Calculated properties

rVV10 gives PbZnSe2 (Cm) an a-axis lattice constant of 7.137 Å, a lattice parameter b of 4.121 Å, a unit-cell edge length c of 8.434 Å, a calculated density of 6.008 g/cc, a nearest-neighbor distance averaged over all atoms of 2.631 Å and a mean interatomic distance between selenium and its 3 nearest neighbouring atoms of 2.631 Å. r2SCAN meta-GGA predicts that monoclinic InGaPSb (P2_1/m) has a lowest zone-center optical phonon frequency (negative if imaginary) of 27.86 cm⁻¹. SevenNet-0 (machine-learned potential) predicts that monoclinic SrCaZn2Te2O10 (C2) has a maximum phonon frequency at Γ (simulation cell) of 736.6 cm⁻¹. rMS-RPBEl gives tetragonal CoAl5 (P4/mmm) a mean atomic volume of 15 A^3/atom. CHGNet 0.3.0 (machine-learned potential) gives orthorhombic Al4CO4 (Cmc2_1) (uniaxial strain ε = +1.5% along [001]) a mean atomic volume of 13 A^3/atom. Measurements on unstrained Al4CO4 (Cmc21) find a volume of 12.46 Å³/atom (diffraction). r2SCAN meta-GGA gives monoclinic Na2Ga2O2SSe (Pm) (+2% (001) biaxial strain, out-of-plane dimension fixed) a lowest zone-center optical phonon frequency (negative if imaginary) of 77.20 cm⁻¹, an orientationally averaged electronic relative permittivity ε_r,∞ of 3.692 and a polarization-averaged long-wavelength refractive index of 1.921. HSE06 hybrid DFT gives monoclinic Ba2Ag2Cd2S5 (C2/m) a calculated E_gap of 2.1 eV. DD-RSH-CAM gives Sr2SiS4 (Ama2) a calculated E_gap of 5.3 eV. Experiment gives Sr2SiS4 (P21/m) an optical gap of 4.35 eV (roughly, the onset of absorption, at an unstated temperature, by diffuse reflectance, on a powder).